First-principles data

When Ti2CS (P63/mmc) is measured, the band gap is 0 eV (MAX phase, a metal, no gap). RPBE predicts that Ti2CS [P63/mmc] has a computed band gap of 0.0 eV. PBE0 gives tetragonal BInN₂ [I4̄2d] a computed band gap of 3.8 eV. Experiment gives SrTe (Fm-3m) a bulk modulus of 40 GPa (powder, high-pressure X-ray diffraction). DFT-PBEsol gives NaCl-type SrTe (+1.2% (111) biaxial strain) a bulk modulus of 34 GPa. In experiments on PtGa2 (Fm-3m), a = 5.923 Å (cubic). DFT-PBEsol gives fluorite-type PtGa₂ a lattice constant a of 5.920 Å, a density of 10.71 g/cm³, a mean distance to the nearest neighbour of 2.564 Å, a shortest distance from Pt to its first shell of neighbours of 2.564 Å and a longest distance from Pt to its first shell of neighbours of 2.564 Å. LAK gives hexagonal NbB₂ a density of states within about 0.2 eV of the Fermi level of 0.340 states/eV per atom and a mean Fermi velocity of 8.453 10⁵ m/s. DFT-PBE gives BaSr2Al3Ge3H3 [R3] (remark: doubtful: it includes the strain energy of another functional's geometry) an energy of mixing from BaAlGeH and SrAlGeH in the P3m1 structure of 3.086 meV/atom. When unstrained BN (F-43m) is measured, the volume is 5.91 Å³/atom (diffraction). GFN1-xTB (tight binding) predicts that c-BN (-3% (110) biaxial strain) has a volume of 6 Å³ per atom. Experimentally, ZrPd2Al (Fm-3m) has a = 6.394 Å (polycrystal, powder X-ray diffraction). DFT-PBEsol gives Heusler ZrPd₂Al [Fm3̄m] a density of 8.445 g/cm³, a mean distance to the nearest neighbour of 2.765 Å, a lattice constant a of 6.385 Å and a mean distance from the Zr site to its 8 nearest neighbours of 2.765 Å. When H2CdO2 (P-3m1) is measured, the band gap is 4.45 eV (nanostructure, 40 nm, optical absorption). HSE06@PBE predicts that brucite-type H₂CdO₂ (-1% (0001) biaxial strain) has a computed band gap of 3.3 eV. PBEsol on HSE06 bands+SOC predicts that argutite (GeO₂) (-2.4% (001) biaxial strain) has an electron mobility at 300 K (mean over directions) of 424.7 cm²/(V s), an electron mobility at 300 K (in the strained plane, on average) of 369.8 cm²/(V s) and an electron mobility at 300 K (normal to the strained plane) of 534.6 cm²/(V s). r²SCAN+rVV10 predicts that cubic TiBr₂ [Fm3̄m] has a net moment of 0.7 μB per atom. In experiments on unstrained BAs (F-43m), the volume is 13.63 Å³/atom (diffraction). DFT (r2SCAN) predicts that zinc-blende BAs (+1.2% (111) biaxial strain) has a volume of 14 Å³ per atom. DFT-PBE gives rock-salt MgS [Fm3̄m] a mean electron mass of 0.35 electron masses. DFT-PBEsol gives TiAg2In [Fm-3m] a volume of 18 Å³ per atom. DFT (LDA) predicts that tetragonal Li₂AlGaTe₄ [I4̄] has a mean electron mass of 0.46 electron masses. As measured, CdTe (zincblende, F-43m) has a bulk modulus of 42 GPa. DFT-PBEsol predicts that orthorhombic CdTe [Cmc2₁] has a bulk modulus of 41 GPa. PET-OMAD-S (machine-learned potential) predicts that tetragonal Al₂AsP [P4̄m2] has a transverse speed of sound in a polycrystal of 3.546 km/s and an elastic Debye temperature of 422.3 K. PBEsol+D3 gives rutile MgF₂ ([001] axis strained uniaxially by +1%) a mean electron mass of 0.51 electron masses. In the lab, CdSe (P63mc) shows a volume of 28.05 Å³/atom (diffraction). PBE+D3(BJ) predicts that wurtzite CdSe [P6₃mc] has a volume of 29 Å³ per atom. PET-OMAD-S (machine-learned potential) gives tetragonal Na₂HF [P4/mmm] a volume of 13 Å³ per atom. DFT (r2SCAN) gives hexagonal close-packed Ti (-3.6% biaxial (0001) strain at constant perpendicular cell length) (remark: doubtful) a mean Fermi velocity of 3.034 10⁵ m/s. PET-OMat-S (machine-learned potential) predicts that tetragonal LiBeSb [P4/nmm] (remark: without LO-TO splitting) has a top optical phonon of 474 cm⁻¹. DFT (r2SCAN) gives fluorite-type PtAl₂ (+4.5% (110) biaxial strain) (remark: doubtful) an energy relative to the unstrained cell of 29.76 meV/atom. MACE-MPA-0 (machine-learned potential) predicts that tetragonal TiTaAl₂ [P4/mmm] (remark: without LO-TO splitting) has a top optical phonon of 284 cm⁻¹. DFT (LDA) predicts that D022 NbAl₃ [I4/mmm] has a density of states within about 0.2 eV of the Fermi level of 0.134 states/eV per atom. DFT (r2SCAN) gives rhombohedral InAlNSb [R3m] a volume of 22 Å³ per atom. In experiments on unstrained Li (Im-3m), the volume is 21.05 Å³/atom (20 K, diffraction). optB88-vdW gives cubic Li [Im3̄m] (-3% (001) biaxial strain) a volume of 20 Å³ per atom. In experiments on AlH3 (R-3c), the optical gap is 3.72 eV (powder, UV-vis diffuse reflectance absorption edge). GW (G0W0 from PBE) predicts that rhombohedral AlH₃ [R3̄c] has a computed smallest direct gap of 4.706 eV. In the lab, Sn (β-Sn, I41/amd) shows a highest zone-centre phonon of 126.6 cm⁻¹ (Γ5 mode, zero-pressure value of fit to pressure data, Raman spectroscopy). GFN1-xTB (tight binding) predicts that white tin (Sn) (-0.8% (001) biaxial strain) (remark: without LO-TO splitting) has a top optical phonon of 217 cm⁻¹. DFT-PBEsol predicts that L12 HfRh₃ (-2.4% (001) biaxial strain) has a density of states within about 0.2 eV of the Fermi level of 0.862 states/eV per atom, a mean Fermi velocity of 4.437 10⁵ m/s, a Drude plasma energy (mean over directions) of 6.183 eV, a Drude plasma energy (in the basal plane) of 6.312 eV, a Drude plasma energy (along c) of 5.917 eV and a resistivity times mean free path, ρλ (mean over directions) of 7.003 10⁻¹⁶ Ω m². PET-OMAD-S (machine-learned potential) gives Cu3Au-type Pt₃Sn a shear modulus (Hill average) of 61.08 GPa, a Young's modulus (Hill average) of 166.7 GPa, an elastic constant C11 of 269.4 GPa, an elastic constant C12 of 173.2 GPa, an elastic constant C44 of 71.64 GPa and a Poisson's ratio (Hill average) of 0.365. Experiment gives unstrained MgMoN2 (P63/mmc) a volume of 9.68 Å³/atom (298 K, diffraction). PET-MAD-S 1.6 (machine-learned potential) predicts that rocksaline MgMoN₂ (+2% (0001) biaxial strain) has a volume of 10 Å³ per atom.